How well do first-principles methods describe antiperovskite Mn3RhN?

### Volume
| source | value | notes |
|---|---|---|
| r²SCAN | 12.11 Å³/atom | calculated |
| lab | 12.21 Å³/atom | diffraction |
| lab | 12.19 Å³/atom | diffraction |